DFT results

CsBi2Cl7 [Cmmm] / r2SCAN+rVV10 / hole mass (along c) 0.41 m_e / hole mass (along a) 0.61 m_e / hole mass (along b) 0.69 m_e
Li3Pt2In3 [R3m] / r2SCAN meta-GGA / unscreened plasma energy of free electrons 6.63 eV / least unscreened plasma energy over polarisations 6.24 eV / lowest plasmon 12.70 eV / plasmonic quality −ε1/ε2 at 633 nm 2.6 / sunlight absorbed by an opaque piece 26 % / daylight through a 10 nm film 59 %
CuAgZn2 [I-4m2, #119] / r2SCAN meta-GGA / plasma frequency 8.43 eV / rms Fermi velocity 13.1 ×10⁵ m/s / resistivity times mean free path 9.53 ×10⁻¹⁶ Ω m² / lowest plasma frequency 6.90 eV / highest plasma frequency 9.10 eV / resistivity times mean free path along best axis 8.47 ×10⁻¹⁶ Ω m²
Sb2CNS3F11 [P-1, #2] / r2SCAN+rVV10 / electrons per atom (filled shells, Sb 5s) 0.6 / band centre from the valence band top (filled shells, Sb 5s) -10.28 eV / electrons per atom (filled shells, Sb 5p) 0.8 / band centre from the valence band top (filled shells, Sb 5p) -6.95 eV / electrons per atom (filled shells, C 2p) 2.1 / band centre from the valence band top (filled shells, C 2p) -6.65 eV
NaAs [P2_1/c, #14] / r2SCAN meta-GGA / elastic constant (C11) 49.1 GPa / elastic constant (C12) 18.9 GPa / elastic constant (C13) 16.5 GPa / elastic constant (C22) 55.3 GPa / elastic constant (C23) 16.5 GPa / elastic constant (C33) 48.4 GPa
Hf4SnC2S [P-6m2, #187] / r2SCAN meta-GGA / nearest neighbours (Hf–C) 2.28 Å / nearest neighbours (Hf–S) 2.64 Å / nearest neighbours (Hf–Sn) 3.07 Å
ScCuAs2 [P4/nmm, #129] / r2SCAN meta-GGA / bulk modulus 103 GPa
La4Sn [Imma, #74] / r2SCAN meta-GGA / states at the Fermi level per eV per atom of its element (La 5d) 1.16 / states at the Fermi level per eV per atom of its element (La 4f) 0.14 / states at the Fermi level per eV per atom of its element (Sn 5s) 0.019 / states at the Fermi level per eV per atom of its element (Sn 5p) 0.23
Ta2O5 [C2/m, #12] / r2SCAN meta-GGA / theoretical least direct gap 3.84 eV / theoretical band gap with spin-orbit coupling 3.67 eV; vs experimental value: Ta2O5 (Amm2): band gap = 4.0 eV (powder, diffuse reflectance); Ta2O5 (phase not stated): band gap = 4.2 eV (300 K)
Pu3Br3Cl4 [I-43d, #220] / r2SCAN+U / band centre from the Fermi level (filled shells, Cl 3p) -5.38 eV
BaPdWO6 [P312] / r2SCAN shifted to the HSE06 gap / refractive index at long wavelengths 2.23 / electronic permittivity 4.96 / refractive index at 589 nm 2.35 / birefringence at long wavelengths 0.232 / birefringence at 589 nm 0.288 / Abbe number 12
MnV3(PO4)6 [P1] / r2SCAN+U / electrons per atom (filled shells, O 2p) 4.9 / band centre from the valence band top (filled shells, O 2p) -3.94 eV
V5CrGa2 [I4/mmm, #139] / r2SCAN meta-GGA / mean interband ε2 from 800 to 2500 nm 43
V(CO3)2 [P2_1/c, #14] / r2SCAN+U / other spins edge below the valence band top 0.68 eV / other spins edge above the conduction band bottom 0.70 eV
VMo2O6 [P4_2/mnm, #136] / r2SCAN+U / states at the Fermi level 0.20 per eV per atom
TlPb2NpCl8 [P2/m] / r2SCAN+U / volume 33.5 Å³/atom